HISS run on RbNiBr3 (space group P6_3/mmc), (10-10) surface plane, 6.3 Å thick (remark: not the ground state) finished: maximum spin magnetic moment on a single atom = 1.693 Bohr magnetons
EV93 run on 1T-SnS2, chromium dopant on a tin site (CrSn), sublattice concentration 1/9 finished: maximum spin magnetic moment on a single atom = 2.711 Bohr magnetons
PBEsol+U+SOC run on CrPS4 (space group C2/m) finished: maximum spin magnetic moment on a single atom = 3.218 Bohr magnetons, maximum absolute local orbital moment = 0.022 Bohr magnetons; vs expt.: ordered moment 2.8 μB (for Cr, 3 K, neutron powder diffraction)
DFT-HSE06 run on IrCo2Al (space group P4/mmm), (1 1 0) surface plane, 5.5 Å thick finished: maximum spin magnetic moment on a single atom = 1.969 Bohr magnetons
BEEF-vdW run on wurtz-stannite Cu2FeSiS4 finished: maximum spin magnetic moment on a single atom = 3.192 Bohr magnetons; vs expt.: ordered moment 2.9 μB (for Fe, 2 K, neutron powder diffraction)
DFT-HSE06 run on TlMnVBr6 (space group P312) finished: maximum spin magnetic moment on a single atom = 4.556 Bohr magnetons
DFT-r2SCAN run on Ti2TaVO8 (space group Imm2) finished: maximum spin magnetic moment on a single atom = 1.576 Bohr magnetons
DFT (LDA) run on VO3 (space group C2/m) finished: maximum spin magnetic moment on a single atom = 0.968 Bohr magnetons
DFT-r2SCAN run on KGaCr2O8 (space group C2/m), neutral oxygen vacancy (VO) (site 1 of 3), 36-atom host supercell (remark: doubtful: differences from other cells or methods may come from unequal k-meshes, smearings or other settings) finished: maximum spin magnetic moment on a single atom = 1.401 Bohr magnetons
DFT-HSE06 run on CsRbPuO2Br4 (space group Cm) finished: maximum spin magnetic moment on a single atom = 2.327 Bohr magnetons
DFT-PBEsol run on ordered TiTa1.5Nb0.5Mn3 (space group I4mm) (remark: doubtful) finished: maximum spin magnetic moment on a single atom = 0.160 Bohr magnetons
DFT-r2SCAN run on LaCrSe3 (space group Pnma), (010) surface, 7.9 Å film finished: maximum spin magnetic moment on a single atom = 3.117 Bohr magnetons